DFT results

When 3R-copper indium oxide is calculated with LDA, the volume is 13.2 Å³ per atom. As measured, CuInO2 (R-3m) has a volume of 13.60 Å³/atom (diffraction). We ran r2SCAN+D4 on Li2In2GeS6 in Cc and found that its lattice constant a is 12.229 Å, its lattice constant b is 7.093 Å, its lattice constant c is 12.183 Å and its cell angle β is 110.23 degrees. Experimentally, Li2In2GeS6 (Cc) has a = 12.165, b = 7.084, c = 12.131 Å (single crystal, 296 K, single-crystal diffraction, on the paper's own axes). When AlB2-type titanium diboride in P6/mmm is calculated with rVV10, the volume is 8.6 Å³ per atom. Experimentally, it has a volume of 8.59 Å³/atom (diffraction). When Ba₄Ru₃O₁₀ in Cmce is calculated with revPBE+D3, the elastic constant C33 is 148 GPa, the elastic constant C44 is 46.8 GPa and the elastic constant C66 is 38.9 GPa. When sylvanite AgAuTe₄ is calculated with OFR2, the lattice constant a is 8.890 Å, the lattice constant b is 4.461 Å, the lattice constant c is 10.159 Å and the cell angle β is 124.16 degrees. When it is measured, b = 4.478 Å (X-ray structure refinement, on the paper's own axes). When lithium tungstate-I is calculated with revPBE, the volume is 14.8 Å³ per atom. Experiment gives Li2WO4 (R-3) a volume of 13.61 Å³/atom (diffraction). We ran PBEsol+U on CdCl2-type nickel(II) chloride in R3̄m (remark: of the electrons alone, at long wavelengths, on the crystal relaxed again in that) and found that its refractive index is 1.85 and its birefringence is 0.286. When rock-salt lithium chloride in Fm3̄m (based on the r2SCAN crystal structure) is calculated with r2SCAN with independent particles and HSE06's gap, where absorption reaches 1 per μm, the theoretical optical gap is 7.79 eV. In the lab, LiCl (Fm-3m) shows a band gap of 9.4 eV. When K2NiF4-type strontium orthotitanate is calculated with GGA-PBEsol (remark: the highest of several in any direction), the LO phonon at Γ is 724 cm⁻¹. When PbB4O7 in Pmn21 is calculated with HSE, the lattice constant a is 10.864 Å, the lattice constant b is 4.456 Å and the lattice constant c is 4.244 Å. In the lab, PbB4O7 (Pmn21) shows a = 10.86, b = 4.463, c = 4.251 Å (293 K, diffraction, on the paper's own axes). We ran RPA on monoclinic hafnia (based on the r2SCAN crystal structure) and found that its formation energy is -3.78 eV per atom. In experiments on it, the formation enthalpy is -1145 kJ/mol (298 K, Barin thermochemical tables). We ran r2SCANh on orthorhombic tungsten ditelluride and found that its magnetic moment is 0.00 μB per atom. We ran BEEF-vdW on Ba₃Bi₂TeO₉ in P3̄c1 and found that its lattice constant a is 6.288 Å and its lattice constant c is 15.050 Å. Experiment gives it a = 6.183, c = 14.864 Å (diffraction). When tetragonal PWO is calculated with r2SCAN0, the theoretical band gap is 5.50 eV. As measured, PbWO4 (I41/a) has an optical gap of 4.2 eV (room-temperature reflectance maximum). When CsCl-type TmCd in Pm-3m is calculated with revPBE+D3, the isotropic shear modulus is 31.8 GPa, the isotropic Young's modulus is 82.4 GPa, the isotropic Poisson's ratio is 0.294, the elastic constant C11 is 86.0 GPa, the elastic constant C12 is 56.9 GPa and the elastic constant C13 is 56.9 GPa. When orthorhombic palladium diselenide is calculated with B3LYP (remark: it relaxed far from the starting structure), the lattice constant a is 5.800 Å, the lattice constant b is 5.954 Å and the lattice constant c is 14.144 Å. Experimentally, it has a = 5.741, b = 5.866, c = 7.691 Å (powder, on the paper's own axes).